PBEsol+DMFT gives ZrMn6GaGe5 [P-6m2] a largest long-lived d-shell local moment in the paramagnetic state of 1.685 Bohr magnetons and a highest instantaneous on-site magnetic moment of the d electrons of 2.484 Bohr magnetons.
MS0 predicts that TaNi₂Al₃ intermetallic [P4/mmm, No. 123] has a mean density of states in a window of roughly ±0.2 eV centred on E_F of 0.378 states/eV per atom.
When IrO2 (tetragonal, P42/mnm) at ambient pressure is measured, the density is 11.66 g/cm³. r²SCAN gives pyrite iridium oxide (at 20 GPa) a cell length a of 4.814 Å, a crystal density of 13.35 g cm⁻³, an average distance from each atom to its closest neighbor of 1.971 Å, a min. Ir–1NN distance of 1.971 Å, a maximum distance from Ir to its first-shell neighbors of 1.971 Å and a volume strain ε_V of -5.302 %.
GGA-PBEsol predicts that MgGa2GeN4 [Pmm2] (remark: without LO-TO splitting) has a highest-frequency Γ mode without LO–TO splitting of 755 cm-1.
HSE gives HfNb3C2P2 [P3m1] a mean density of states in a window of roughly ±0.2 eV centred on E_F of 0.212 states/eV per atom.
WC gives SnGa₂GeP₄ [Fmm2, No. 42] a mean density of states in a window of roughly ±0.2 eV centred on E_F of 0.258 states/eV per atom.
Experiment gives GaTe0.5Se0.5 (alloy, monoclinic, C2/m) a band gap of 1.8 eV (nanostructure, photoluminescence). r²SCAN0 predicts that Ga2TeSe [P-3m1] (P-3m1 order with 0% unlike pairs) has a calculated energy gap of 2.18 eV.
LAK predicts that RbIBr6 [R-3m] (remark: doubtful: it relaxed to a cell whose proportions differ from the given one's by over 8%) has a CBM effective mass of 0.26 m_0.